DFT results

Compound	Space group	System	Theory	Remark	Result	measured
zincblende InAs	F-43m	at 4.5 GPa	HSE06	-	calculated minimum direct band gap 0.625 eV	InAs (F-43m) at ambient pressure: band gap = 0.41 eV (12 K, photoluminescence)
3C-GaP	-	-2.25% biaxial strain in the (001) plane, other dimensions held	PBE	-	calculated minimum direct band gap 1.810 eV	unstrained GaP (F-43m): smallest direct gap = 2.9 eV (0 K)
LiZnPS4	I-4	at 1.5 GPa	HSE06	-	calculated band gap 3.72 eV	LiZnPS4 (I-4) at ambient pressure: optical gap = 3.38 eV (at an unstated temperature)
ZrNbN2	P-6m2	-	r²SCAN	-	bulk resistivity at room temperature 33.9 uOhm cm	-
bcc V	-	at 6 GPa	LDA	-	density of states within about 0.2 eV of the Fermi energy 1.704 states/eV per atom; average Fermi velocity 4.192 10⁵ m/s	-
NaAsCO	R3m	-	SevenNet-0 (machine-learned potential)	doubtful: it relaxed to a cell whose proportions differ from the given one's by over 8%	volume 36.5 Å3/atom	-
cubic ZnS	-	at 4.5 GPa	WC	-	volume 18.3 Å3/atom	ZnS (F-43m) at ambient pressure: volume = 20.51 Å³/atom (diffraction)
IrAl3	P63/mmc	-4.5% biaxial strain in the (0001) plane	r²SCAN	-	volume 14.2 Å3/atom	-
MgRh2O4	Fd-3m	on the lattice of MgAl2O4	PBE	-	electron effective mass 0.57 mₑ	-
B2 MgY	Pm-3m	+0.8% uniaxial strain along [110]	MEAM (force field)	-	volume 26.7 Å3/atom	unstrained MgY (Pm-3m): volume = 27.37 Å³/atom (diffraction)
fcc Ir	Fm-3m	-	PBEsol	-	density of states within about 0.2 eV of the Fermi energy 0.888 states/eV per atom; average Fermi velocity 8.101 10⁵ m/s; unscreened plasma energy averaged over polarisation directions 10.70 eV; directionally averaged resistivity–mean free path product 3.707 10⁻¹⁶ Ω m²	Ir (Fm-3m): product of resistivity and mean free path = 3.8 10⁻¹⁶ Ω m² (film, 295 K, by Fuchs' model, Fuchs-Sondheimer fit of resistivity against thickness)
BAs	P-6m2	-	HSE06	-	calculated minimum direct band gap 1.092 eV	BAs (F-43m): smallest direct gap = 4.12 eV (298 K, ellipsometry)
Tl2Bi2Te3Se	Cm	-	PET-OMAD-S (machine-learned potential)	-	compression modulus 32 GPa	-
WC-type NbN	-	+2% biaxial strain in the (11-20) plane	PET-OMAD-S (machine-learned potential)	without LO-TO splitting	top zone-centre optical mode 499 cm-1	-
CdPt	P-6m2	-	PBEsol	-	mass per unit volume 15.22 g/cm3; mean nearest-neighbor separation 2.837 angstrom; unit-cell parameter a 2.911 angstrom; c-axis lattice parameter 4.572 angstrom; Cd-site bond length averaged over the 12 nearest neighbours 2.874 angstrom	-
HgZn2Te3	I-4m2	-	PBEsol	without LO-TO splitting	top zone-centre optical mode 183 cm-1	-
RhO2	P42/mnm	at 3 GPa	PBEsol	-	volume 10.1 Å3/atom	-
zincblende AlSb	-	-	PBEsol	without LO-TO splitting	top zone-centre optical mode 312 cm-1	highest zone-centre phonon = 319 cm⁻¹ (infrared reststrahlen reflectivity)
rhombohedral Al4C3	-	at 8 GPa	PBEsol	-	C33 423.1 GPa; C44 109.3 GPa; Poisson's ratio from the Hill-averaged bulk and shear moduli 0.243; polycrystalline longitudinal elastic wave velocity v_l 10.73 km s⁻¹; shear sound speed (polycrystalline) 6.252 km s⁻¹; Debye temperature from elastic constants 929.0 K	-
ZnAl2O4 spinel	Fd-3m	-	LDA	-	calculated minimum direct band gap 4.186 eV	-
zincblende CdTe	-	-1.5% biaxial strain in the (001) plane	PET-OMAD-S (machine-learned potential)	-	directionally averaged lattice thermal conductivity κ_L at 300 K 6.571 W m⁻¹ K⁻¹; κ_L (⊥ c, 300 K) 6.464 W m⁻¹ K⁻¹; κ_L along the c axis at 300 K 6.785 W m⁻¹ K⁻¹; isotopically pure lattice thermal conductivity κ_pure at 300 K, averaged over x, y and z 6.740 W m⁻¹ K⁻¹	unstrained CdTe (F-43m): thermal conductivity = 0.06 W/(cm K), or 6 W/(m K) (300 K); unstrained CdTe (cubic, F-43m): thermal conductivity = 6.3 W/(m K) (300 K); unstrained CdTe (sphalerite, F-43m): thermal conductivity = 5.85 W/(m K) (300 K)
hcp Sc	P63/mmc	at 6 GPa	PBEsol	-	density of states within about 0.2 eV of the Fermi energy 1.739 states/eV per atom; average Fermi velocity 2.742 10⁵ m/s; Hill shear modulus 39.89 GPa; Hill Young's modulus E_H 102.0 GPa; C11 134.4 GPa; C12 54.60 GPa	Sc (P63/mmc) at ambient pressure: Young's modulus = 75.2 GPa (298 K), C11 = 98.6 GPa (single crystal, 300 K), C12 = 39.7 GPa (295 K, measured values compiled by Hearmon); Sc (hcp, P63/mmc) at ambient pressure: shear modulus = 28.8 GPa (polycrystal)
NaN3	R-3m	started as R3m	vdW-DF-C09	-	formation energy per atom -0.40 eV atom⁻¹	formation enthalpy = 21.25 kJ/mol, or 0.05506 eV/atom (298 K)
KI	Pm-3m	-	SCAN	-	calculated minimum direct band gap 4.394 eV	KI (rocksalt, Fm-3m): band gap = 6.3 eV (80 K, direct, Γ15(3/2)-Γ1 interband threshold, optical absorption)